First-principles data

## rock-salt HfN, pressurized to 4 GPa
DFT-PBEsol results
average DOS within approximately ±0.2 eV of the Fermi level: 0.295 states/eV per atom
mean Fermi speed: 11.15 10⁵ m/s

## NbWSe4 in P-6m2
GFN1-xTB (tight binding) results
remark: doubtful: it relaxed to a cell whose proportions differ from the given one's by over 8%
average volume per atom: 18.3 A^3/atom

## GaInAsSb in P3m1, +1.5% biaxial strain in the (0001) plane
DFT (r2SCAN) results
energy relative to the unstrained structure: 4.593 meV per atom
average of the two in-plane principal stresses (tension taken as positive): 1.669 GPa

## RuMoNi6 in P-6m2, pressurized to 2.5 GPa
DFT-PBEsol results
unit cell dimension a: 5.011 angstrom
c: 4.119 angstrom
volumetric mass density: 10.18 g/cm^3
nearest-neighbor distance averaged over all atoms: 2.498 angstrom
mean bond length between the Ru site and its 12 nearest neighbours: 2.511 angstrom

## TaNbWC3 in P-62m
PET-OMat-S (machine-learned potential) results
average volume per atom: 11.9 A^3/atom

## WAsBi in Pmn21, lattice fixed to that of WSbBi
DFT-PBE results
remark: doubtful: the cells may differ in a second way, such as a distortion that only some of them made, so their differences needn't come from the stated change
nearest-neighbor distance averaged over all atoms: 2.615 angstrom
mean bond length between the As site and its 3 nearest neighbours: 2.507 angstrom

## ordered Hg0.5Zn0.5Se in P3m1, uniaxial [0001] strain of -1%
DFT-PBEsol results
average Poisson strain: 0.321 %

## pyrite-type HAlO2
PET-OMat-S+D3(BJ) (machine-learned potential) results
Hill shear modulus: 145.6 GPa
polycrystalline Young's modulus (Hill): 356.4 GPa
C11: 436.0 GPa
C12: 104.3 GPa
C44: 133.5 GPa
isotropic Poisson ratio (VRH): 0.224
measured: HAlO2 (Pmn21): shear modulus = 145.2 GPa (single crystal, Brillouin scattering)

## InN in F-43m
SCAN results
remark: without LO-TO splitting
highest-frequency Γ mode without LO–TO splitting: 487 cm^-1
measured: InN (F-43m): highest zone-centre phonon = 457 cm⁻¹ (film, Raman scattering)

## ordered Hf0.5Ti0.5O2 in P21/c, +6.75% shear deformation between [001] and [010]
WC results
conduction-band effective mass: 0.96 m_e

## Sr3CdFe2O6 in C2/m, (100)-plane biaxial strain: +0.8%
PW91 results
average volume per atom: 14.7 A^3/atom

## Na2LiGa3S3Se3 in P31m, P31m order with 67% unlike pairs
DFT-PBE results
average volume per atom: 20.1 A^3/atom